| Compound | Space group | Case | expt. | Theory | Cell volume per atom [A^3/atom] |
|---|---|---|---|---|---|
| Pb6ZnTe7 | I4/mmm | - | - | MACE-MPA-0 (machine-learned potential) | 34.3 |
| CuIn2AsS2 | I-4m2 | - | - | PET-OMAD-S (machine-learned potential) | 23.1 |
| Ca2PtNi3 | R-3m | - | - | r2SCAN | 15.9 |
| YTeBr | Pmmn | +1% biaxial strain in the (001) plane | - | r2SCAN+D3(BJ) | 35.3 |
| CuAl2-type FeGe2 | - | +2.4% biaxial strain in the (110) plane | - | r2SCAN | 15.0 |
| D022 MoNi3 | I4/mmm | - | MoNi3 (Pmmn): volume 11.90 Å³/atom (diffraction) | vdW-DF2 | 12.8 |
| AlAsSe3 | C2/m | - | - | HSE06+D3(BJ) | 24.7 |
| NbV3Ni2 | Fmm2 | - | - | HSE06 | 13.2 |
| GaGeTe | C2/m | +1.5% uniaxial strain along [100] | - | r2SCAN+rVV10 | 27.9 |
| Rb3SbTe3 | R3m | - | - | PBEsol | 41.3 |
| IrPdCuGa | F-43m | +2% biaxial strain in the (001) plane | - | rSCAN | 13.7 |
| AgHg2TlSe2S2 | Cm | - | - | MS0 | 27.5 |